Simulation summary

compound & symmetry & system & theory & Drude plasma energy ħω_p [eV] & measured \\
\hline
YZrSb & I4/mmm & - & r2SCAN+rVV10, from the optical spectrum & 3.33 & - \\
ScI$_2$ & P-3m1 & - & r2SCAN+rVV10, from the optical spectrum & 2.73 & - \\
ThCr2Si2-type LaIr$_2$Si$_2$ & - & wavelength: 633, thickness: 10 & PBEsol, from the optical spectrum & 4.00 & - \\
LiWO$_3$ & R3c & - & r2SCAN, from the optical spectrum & 4.75 & - \\
SrHg$_2$Cd & Fm-3m & wavelength: 633, thickness: 10 & PBEsol, from the optical spectrum & 6.25 & - \\
Be$_2$ZrN$_2$ & P-3m1 & - & r2SCAN+rVV10, from the optical spectrum & 4.26 & - \\
Nb$_2$N$_3$ & Immm & - & r2SCAN, from the optical spectrum & 3.00 & - \\
Mg$_2$Ru$_2$Ge & I4/mmm & - & r2SCAN, from the optical spectrum & 4.49 & - \\
Li6Al5H5 & R-3m & wavelength: 633, thickness: 10 & r2SCAN+rVV10, from the optical spectrum & 5.09 & - \\
LiNiAs & R-3m & - & r2SCAN, from the optical spectrum & 4.77 & - \\
AgO & P42/mmc & - & r2SCAN, from the optical spectrum & 3.34 & - \\
LiPd$_2$Al & Fm-3m & - & r2SCAN, from the optical spectrum & 7.37 & - \\
NiPdSb$_2$ & P-3m1 & - & r2SCAN, from the optical spectrum & 5.84 & - \\
LiSbTe & F-43m & wavelength: 250, thickness: 10 & r2SCAN, from the optical spectrum & 9.99 & - \\
Nb$_3$V$_4$Pd & Im-3m & - & r2SCAN+rVV10, from the optical spectrum & 4.44 & - \\
MgPdAs & F-43m & wavelength: 633, thickness: 10 & PBEsol, from the optical spectrum & 5.86 & - \\
CuZnGe & F-43m & - & r2SCAN, from the optical spectrum & 8.16 & - \\
RaBaCu$_4$As$_4$ & Cmmm & - & r2SCAN, from the optical spectrum & 4.28 & - \\
ScRh$_4$Ir & C2/m & wavelength: 633, thickness: 10 & PBEsol, from the optical spectrum & 4.85 & - \\
FrHg$_2$ & Imma & - & r2SCAN, from the optical spectrum & 2.96 & - \\
Sc$_2$Ir$_6$P & Fm-3m & - & r2SCAN, from the optical spectrum & 3.77 & - \\
CaPdCd2 & Cmcm & - & r2SCAN, from the optical spectrum & 5.16 & - \\
Ti$_3$AlC$_2$ & P6$_3$/mmc & - & r2SCAN, from the optical spectrum & 3.32 & - \\
BaPtBi & P6$_3$/mmc & - & r2SCAN+rVV10, from the optical spectrum & 3.85 & - \\
CaAu & Pnma & - & r2SCAN, from the optical spectrum & 4.15 & - \\
Th$_4$SbTe$_3$ & Im-3m & - & r2SCAN, from the optical spectrum & 4.19 & - \\
Au$_2$InAl$_2$ & I4/mmm & - & r2SCAN, from the optical spectrum & 8.02 & - \\
PdSn & Pnma & - & r2SCAN, from the optical spectrum & 5.25 & - \\
HfTa$_8$ & I4/mmm & - & r2SCAN, from the optical spectrum & 6.53 & - \\
tetragonal BaNi2As2 & I4/mmm & - & r2SCAN+rVV10, from the optical spectrum & 4.58 & plasma energy 4.67 eV (single crystal, in the basal plane, 300 K, reflectance) \\
Ca$_3$SnN & Pnma & wavelength: 633, thickness: 10 & r2SCAN+rVV10, from the optical spectrum & 3.03 & - \\
PdPt2Ga6 & P-3m1 & wavelength: 633, thickness: 10 & PBEsol, from the optical spectrum & 7.66 & - \\